Computed values

corundum-type Mg4Ta2O9
functional: r²SCAN
cell volume per atom: 10.8 Å³/atom
experimental value: volume 10.82 Å³/atom (diffraction)

ordered Sn0.25Ge0.75Te (No. 47)
functional: r²SCAN+rVV10
cell volume per atom: 27.6 Å³/atom

tungsten sulfide selenide (No. 187)
functional: r²SCAN+rVV10
cell volume per atom: 19.3 Å³/atom

magnesium orthovanadate (No. 64)
functional: r²SCAN
cell volume per atom: 11.0 Å³/atom

O1-nickel(IV) oxide
functional: r²SCAN+U+rVV10
cell volume per atom: 9.6 Å³/atom

InPaI6 (No. 12)
functional: r²SCAN+rVV10
cell volume per atom: 45.2 Å³/atom

BaZrxSn1−xO3 (x = 0.476) (No. 221), substitutionally disordered alloy
functional: r²SCAN
cell volume per atom: 14.5 Å³/atom

antimony(III) oxide fluoride (No. 62)
functional: r²SCAN+rVV10
cell volume per atom: 14.4 Å³/atom
experimental value: volume 16.62 Å³/atom (diffraction)

Ba5In5O12 (No. 2)
functional: r²SCAN
cell volume per atom: 17.0 Å³/atom

NiGeO3 (No. 148)
functional: r²SCAN+U
cell volume per atom: 9.6 Å³/atom

Mg2Ge0.486Si0.514 (No. 225), substitutionally disordered alloy
functional: r²SCAN
cell volume per atom: 21.4 Å³/atom

NdRh2P2 (No. 129)
functional: r²SCAN
cell volume per atom: 16.5 Å³/atom

FeP3O11 (C2/c)
functional: r²SCAN+U
cell volume per atom: 13.4 Å³/atom

ferrous molybdate (No. 13)
functional: r²SCAN+U
cell volume per atom: 11.2 Å³/atom

Cu3Au-type MnZn3
functional: r²SCAN
cell volume per atom: 13.8 Å³/atom
experimental value: volume 14.38 Å³/atom (diffraction)

BaSr2Au (No. 63)
functional: r²SCAN+rVV10
cell volume per atom: 42.7 Å³/atom

Tl3IrF7 (No. 8)
functional: r²SCAN+rVV10
cell volume per atom: 18.6 Å³/atom

Cu2Cd0.875Zn0.125GeS4 (No. 31), substitutionally disordered alloy
functional: r²SCAN
cell volume per atom: 19.6 Å³/atom

Sc2GeO5 (No. 15)
functional: r²SCAN
cell volume per atom: 12.7 Å³/atom
experimental value: volume 12.69 Å³/atom (diffraction)

Gd2SnRuO7 (Fd-3m), random alloy
functional: r²SCAN
cell volume per atom: 12.6 Å³/atom

NbxV1−xSi2 (x = 0.722) (No. 180), substitutionally disordered alloy
functional: r²SCAN
cell volume per atom: 14.0 Å³/atom

NbxV1−xAs2 (x = 0.5) (No. 12), substitutionally disordered alloy
functional: r²SCAN
cell volume per atom: 17.2 Å³/atom

CaIrSn (No. 129)
functional: r²SCAN+rVV10
cell volume per atom: 22.8 Å³/atom

GaxAs1−xP (x = 0.733) (No. 216), substitutionally disordered alloy
functional: r²SCAN
remark: The cell didn't keep the structure that is given, since its atoms moved up to 0.9 Å from their sites and it was strained by 7%, so its values are those of a distorted form
cell volume per atom: 21.0 Å³/atom